hybrid DFT (HSE06) predicts that Al2S2Se3 (space group Cm, monoclinic) has a computed band gap of 2.70 eV.
rSCAN gives MnNi6Sn (space group P4/mmm) a computed band gap of 0.00 eV.
HISS predicts that NpPt2Ge2 (space group I4/mmm) (remark: not the ground state; doubtful: it relaxed to a cell whose proportions differ from the given one's by over 8%) has a computed band gap of 0.00 eV.
DFT-PBEsol gives cubic perovskite CsF3Mg (started as P4/mbm) a computed band gap of 6.88 eV.
HSE12 predicts that CdLaPS (space group R-3m, rhombohedral) has a computed band gap of 1.57 eV.
BEEF-vdW gives C5Nb2WZr2 (space group R-3m, rhombohedral) a computed band gap of 0.00 eV.
AM05 gives CoPtTiZn (space group I-4m2, tetragonal) a computed band gap of 0.00 eV.
optB88-vdW predicts that CoFe5Ni (space group Cm, monoclinic) has a computed band gap of 0.00 eV.
BEEF-vdW predicts that AuHfPd (space group I4mm, tetragonal) has a computed band gap of 0.00 eV.
WC gives Li2PbGeSe4 (space group I-42m) a computed band gap of 1.38 eV.
BLYP predicts that Al3La3RhSn2 (space group P-62m, hexagonal) has a computed band gap of 0.00 eV.
QSGW predicts that Ba2MgO6Se (space group Fm-3m, cubic) has a computed band gap of 3.99 eV.
DFT (r2SCAN) predicts that CaCu6LaY (space group P6/mmm, hexagonal) has a computed band gap of 0.00 eV.
DFT (r2SCAN) gives Li2MgS6Y3 (space group C2/m, monoclinic) (+2.25% shear strain between [001] and [010]) a computed band gap of 0.00 eV.
vdW-DF2 gives InPd4SbSn2 (space group I4/mmm, tetragonal) a computed band gap of 0.00 eV.
MS-PBEl predicts that LaCoIrAsP (space group C222) has a computed band gap of 0.00 eV.
PBE0 predicts that Ba4Bi2S (space group I4/mmm, tetragonal) (at 4.5 GPa) has a computed band gap of 1.60 eV.
r2SCAN+SOC gives O6Pt3Tc (space group Cmmm, orthorhombic) a computed band gap of 0.00 eV.
DFT-PBEsol gives ordered Hf0.5Zr0.5Fe2 (space group F-43m, cubic) (+2% uniaxial strain along [001]) a computed band gap of 0.00 eV.
HSE12s gives FeCu12In3 (space group P4/mmm) (+4.5% uniaxial strain along [100], other dimensions held) a computed band gap of 0.00 eV.
hybrid DFT (HSE06) predicts that O7Sr2Ta2 (space group Cmc21, orthorhombic) (-0.75% uniaxial strain along [010]) has a computed band gap of 4.43 eV. In experiments on unstrained O7Sr2Ta2 (Cmcm), the band gap is 4.5 eV.
DD-RSH-CAM gives CaOSZn (space group P63mc, hexagonal) a computed band gap of 4.89 eV. Experimentally, CaOSZn (P63mc) has a band gap of 3.7 eV (experimental value quoted from Sambrook et al. 2007).
HSE03 gives SrSn2Se3 (space group Immm) (-1.2% uniaxial strain along [010]) a computed band gap of 0.85 eV.
r2SCAN+rVV10 gives CoMgNi3O8 (space group R-3m, rhombohedral) (+1.5% biaxial strain in the (11-20) plane) a computed band gap of 0.00 eV.
hybrid DFT (HSE06) predicts that Sr2BiPO6 (space group Cmc21) (on the lattice of Ca2BiPO6) has a computed band gap of 4.52 eV.
PBE0 gives CaF6Si (space group R-3, rhombohedral) a computed band gap of 10.54 eV.
DFT (LDA) gives Li2TiF6 (space group P42/mnm) a computed band gap of 4.49 eV.
hybrid DFT (HSE06) predicts that Ge7PbSeTe7 (space group Cm, monoclinic) has a computed band gap of 0.72 eV.
hybrid DFT (HSE06) gives Ag2Al2CoCuTi2 (space group P-4m2, tetragonal) a computed band gap of 0.00 eV.
EV93 predicts that SeZn (space group R3m, rhombohedral) has a computed band gap of 1.93 eV. In experiments on SeZn (zincblende, F-43m), the band gap is 2.67 eV.
HSEsol predicts that GeMn8 (space group I4/mmm, tetragonal) has a computed band gap of 0.00 eV.
WC gives Ge3O8Pb (space group C2/m, monoclinic) a computed band gap of 0.39 eV.